formula	symmetry	system	theory	volume [Å³ per atom]	lab value
orthorhombic silicon(IV) sulfide	Ibam	-1.2% (100) biaxial strain	DFT-LDA	22.2	unstrained SiS2 (Ibam): volume 24.96 Å³/atom (diffraction)
A7 elemental antimony	-	-	PET-OMAD-S (machine-learned potential)	29.8	volume 30.21 Å³/atom (299 K, diffraction)
defect chalcopyrite HgGa2S4	I-4	-	DFT (PBEsol)	22.2	volume 22.21 Å³/atom (diffraction)
cubic HfCu2In	Fm-3m	-	DFT-LDA	15.2	-
cubic lithium zinc phosphide (LiZnP)	F-43m	-0.5% [001] uniaxial strain	rev-vdW-DF2	15.7	unstrained LiZnP (F-43m): volume 16.08 Å³/atom (diffraction)
rocksalt scandium monoselenide	Fm-3m	-	r2SCAN meta-GGA	20.4	volume 20.09 Å³/atom (diffraction)
trigonal InGaN2	P3m1	-	DFT (PBEsol)	13.4	-
tetragonal TaRuRhCu	P4mm	-	rev-vdW-DF2	14.3	-